Simulation summary

1. WC-type niobium nitride: r²SCAN average volume per atom 11 Å3/atom [lab value: volume 10.44 Å³/atom (diffraction)]
2. In4Se3S (P3m1), P3m1 order with 17% unlike pairs: optB88-vdW average volume per atom 30 Å3/atom
3. 2H-WSe2 (P63/mmc), -1.5% biaxial strain in the (0001) plane: GFN1-xTB (tight binding) average volume per atom 18 Å3/atom [lab value: unstrained WSe2 (P63/mmc): volume 20.15 Å³/atom (diffraction)]
4. monoclinic Ta₃Zr₂NbN₃ (Cm), +1% biaxial strain in the (001) plane: PET-OMat-S (machine-learned potential) average volume per atom 14 Å3/atom
5. orthorhombic ThAl (Cmcm), +3.6% uniaxial strain along [100]: AM05 average volume per atom 26 Å3/atom
6. hexagonal Zr₆CoAl₂ (P6̄2m), +4.5% uniaxial strain along [11-20]: PET-OMat-S (machine-learned potential) average volume per atom 21 Å3/atom
7. Ge3Si3N8 (C2), +0.5% uniaxial strain along [100]: PET-MAD-S 1.6 (machine-learned potential) average volume per atom 10 Å3/atom
8. cubic PdSi (palladium monosilicide) (Pm3̄m), at 1.5 GPa: PET-OMat-S (machine-learned potential) average volume per atom 14 Å3/atom [lab value: PdSi (Pnma) at ambient pressure: volume 14.65 Å³/atom (diffraction)]
9. cubic LiF (lithium fluoride) (Fm3̄m): PET-OMat-S (machine-learned potential) average volume per atom 8 Å3/atom [lab value: volume 8.17 Å³/atom (diffraction)]
10. rhombohedral Al₈AsP₃Sb₄ (R3m), at 1.5 GPa: GGA-PBEsol average volume per atom 24 Å3/atom
11. antifluorite Mg2Sn (Fm-3m): r²SCAN average volume per atom 26 Å3/atom [lab value: volume 25.73 Å³/atom (diffraction)]
12. GeZnSn2O6 (R3): GGA-PBEsol average volume per atom 15 Å3/atom
13. trigonal SnSi₄C₃Ge₂ (P3m1), at 10 GPa: GGA-PBEsol average volume per atom 14 Å3/atom
14. monoclinic MgSnGe₂N₄ (Cm): r²SCAN average volume per atom 13 Å3/atom
15. trigonal GeSi₃O₈ (P321), +1% biaxial strain in the (0001) plane: rigid-ion Morse (force field) average volume per atom 18 Å3/atom
16. hcp cesium: GGA-PBE average volume per atom 118 Å3/atom [lab value: Cs (Im-3m): volume 110.45 Å³/atom (5 K, diffraction)]